DFT results

Crystal & Theory & Volume [Å³/atom] & experiment \\
\hline
Cu & GFN1-xTB (tight binding) & 14.0 & volume = 11.81 Å³/atom (diffraction) \\